Simulation summary

| crystal | space group | system | experiment | method | remark | result |
|---|---|---|---|---|---|---|
| AgAlSnTeS3 | P1 | - | - | LDA | - | CBM effective mass 0.20 m₀ |
| Hf6PtAl2 | P-62m, no. 189 | P = 4 GPa | - | PET-MAD-S 1.6 (machine-learned potential) | - | average volume per atom 19.4 Å3/atom |
| BaHfRuAs2 | I-4m2 | - | - | HSE06 | - | calculated bandgap energy 0.00 eV |
| ordered Cd0.2Mg0.6Zn0.2S0.4Te0.6 | Cm, no. 8 | under biaxial strain of -1.6% in the (001) plane | - | PBEsol+D3 | - | strain-induced change in total energy 2.335 meV per atom; average in-plane stress (σxx + σyy)/2 (tensile > 0) -0.880 GPa |
| Pb2TeCl2 | P-3m1, no. 164 | - | - | LDA | - | Debye temperature ΘD from the average sound velocity 161.4 K |
| LiYRhBi | F-43m | - | - | PET-MAD-S 1.6 (machine-learned potential) | without LO-TO splitting | highest optical phonon frequency at Γ 300 cm^-1 |
| WMo3S8 | P-6m2 | +3.38% shear strain between [1-100] and [0001] | - | HSE06+D3(BJ) | - | calculated direct gap Eg,dir 2.110 eV; strain-induced change in total energy 1.666 meV per atom; shearing stress 0.899 GPa |
| NaMoTl2F6 | Fm-3m, no. 225 | - | - | evGW@r²SCAN | - | calculated bandgap energy 4.48 eV |
| alpha-quartz SiO2 | P3121 | - | volume 12.58 Å³/atom (298 K, diffraction) | PET-OMat-S (machine-learned potential) | - | average volume per atom 13.3 Å3/atom |
| InGa2Si | Pmmm, no. 47 | - | - | r²SCAN+SOC | doubtful: it includes the strain energy of another functional's geometry | heat of formation 0.24 eV per atom |
| AlAs | P4_2/mnm, no. 136 | under uniaxial strain of -1.2% in the [110] direction | unstrained AlAs (F-43m): volume 22.67 Å³/atom (diffraction) | PBEsol | - | average volume per atom 24.0 Å3/atom |
| Zn2Ga | P-3m1 | - | - | LDA | - | mean magnitude of the group velocity on the Fermi surface 12.35 10⁵ m/s |